{"formula": "GaIn₃V", "sg": "R3̄m, No. 166", "xc": "MACE-MPA-0 (machine-learned potential)", "volume per atom [Å^3/atom]": 23.5}
{"formula": "Nb₂W", "sg": "I4/mmm, No. 139", "xc": "PET-OMat-S (machine-learned potential)", "volume per atom [Å^3/atom]": 17.5}
{"formula": "GaMgNi", "sg": "P6̄2m, No. 189", "xc": "DFT-r2SCAN", "volume per atom [Å^3/atom]": 14.3}
{"formula": "LuNiIn2", "sg": "Cmcm", "xc": "SOGGA", "volume per atom [Å^3/atom]": 19.3}
{"formula": "AsLaSbY", "sg": "R3m, No. 160", "xc": "PET-OMat-S (machine-learned potential)", "volume per atom [Å^3/atom]": 29.7}
{"formula": "PtZn₃", "sg": "I4/mmm, No. 139", "xc": "DFT-r2SCAN", "volume per atom [Å^3/atom]": 13.9}
{"formula": "CaF₆Mn", "sg": "Fm3̄m, No. 225", "xc": "DFT-PBEsol", "volume per atom [Å^3/atom]": 16.6}
{"formula": "Cr6SnSi", "sg": "Pm-3", "xc": "DFT-r2SCAN", "volume per atom [Å^3/atom]": 12.4}
{"formula": "Cd₂InNaS₄", "sg": "I4̄2m, No. 121", "xc": "SevenNet-l3i5 (machine-learned potential)", "volume per atom [Å^3/atom]": 26.7}
{"formula": "vacancy-ordered double perovskite K2TiCl6", "sg": "Fm-3m", "experiment": "volume 26.08 Å³/atom (diffraction)", "xc": "r2SCAN+rVV10", "volume per atom [Å^3/atom]": 25.2}
{"formula": "GeMg₂O₄", "sg": "P3̄m1, No. 164", "experiment": "GeMg2O4 (Fd-3m): volume 10.01 Å³/atom (diffraction)", "xc": "PBEsol0", "volume per atom [Å^3/atom]": 10.8}
{"formula": "CeCu₂In", "sg": "Fm3̄m, No. 225", "experiment": "volume 19.57 Å³/atom (diffraction)", "xc": "MACE-MPA-0 (machine-learned potential)", "volume per atom [Å^3/atom]": 19.5}
{"formula": "Al₆Cu", "sg": "R3̄, No. 148", "xc": "PET-OMat-S (machine-learned potential)", "volume per atom [Å^3/atom]": 15.6}
{"formula": "H3SeBr", "sg": "R3m", "xc": "rev-vdW-DF2", "remark": "doubtful: it relaxed to a cell whose proportions differ from the given one's by over 8%", "volume per atom [Å^3/atom]": 16.3}
{"formula": "AuCa₄Pd₂", "sg": "R3̄m, No. 166", "xc": "DFT-r2SCAN", "volume per atom [Å^3/atom]": 25.3}
{"formula": "PdSrTe₃Zr", "sg": "P2₁/m, No. 11", "xc": "DFT-r2SCAN", "volume per atom [Å^3/atom]": 28.3}
{"formula": "S₃W₂", "sg": "P2₁/m, No. 11", "xc": "DFT-r2SCAN", "volume per atom [Å^3/atom]": 16.7}
{"formula": "ordered Si₄Sn₀.₅Ge₂.₅C", "sg": "Fmm2, No. 42", "xc": "PET-MAD-S 1.6 (machine-learned potential)", "volume per atom [Å^3/atom]": 18.7}
{"formula": "BaO₃Pt", "sg": "P6₃mc, No. 186", "xc": "MACE-MPA-0 (machine-learned potential)", "volume per atom [Å^3/atom]": 16.5}
{"formula": "CuPt₂", "sg": "Cmcm, No. 63", "xc": "PET-OMat-S (machine-learned potential)", "volume per atom [Å^3/atom]": 14.5}
{"formula": "Cs₂I₆Th", "sg": "P3̄m1, No. 164", "xc": "r2SCAN+D4", "volume per atom [Å^3/atom]": 48.1}
{"formula": "ordered Hf₀.₆Ti₀.₄N", "sg": "I4/mmm, No. 139", "xc": "PET-OMAD-S (machine-learned potential)", "volume per atom [Å^3/atom]": 10.6}
{"formula": "Ag₃Y₄Zn", "sg": "P4/mmm, No. 123", "xc": "DFT-PBEsol", "volume per atom [Å^3/atom]": 22.7}
{"formula": "Ni4CuRhAl8", "sg": "Cmmm", "xc": "DFT-r2SCAN", "volume per atom [Å^3/atom]": 13.5}
{"formula": "PdRh₂Ti₃", "sg": "P4/mmm, No. 123", "xc": "r2SCAN+rVV10", "volume per atom [Å^3/atom]": 14.9}
{"formula": "SiGe", "sg": "Pmma", "xc": "DFT-HSE06", "volume per atom [Å^3/atom]": 21.4}
{"formula": "Pd2AuAg2In2", "sg": "C2/m", "xc": "DFT-r2SCAN", "volume per atom [Å^3/atom]": 17.8}
{"formula": "Fe₄OsRu₃Sn₄Zr₄", "sg": "P4̄3m, No. 215", "xc": "HISS", "volume per atom [Å^3/atom]": 15.6}
{"formula": "Cs₂Se₂SnTe₂Zn", "sg": "C2, No. 5", "xc": "GAM", "volume per atom [Å^3/atom]": 39.8}
{"formula": "monoclinic AlNbO₄", "sg": "C2/m, No. 12", "xc": "DFT-r2SCAN", "volume per atom [Å^3/atom]": 11.7}
{"formula": "Al₆Co₃Ir₃Ta₄", "sg": "Fmm2, No. 42", "xc": "DFT-PBEsol", "volume per atom [Å^3/atom]": 14.2}
{"formula": "Al₂CuNiRh₂", "sg": "Fmm2, No. 42", "xc": "DFT-r2SCAN", "volume per atom [Å^3/atom]": 15.3}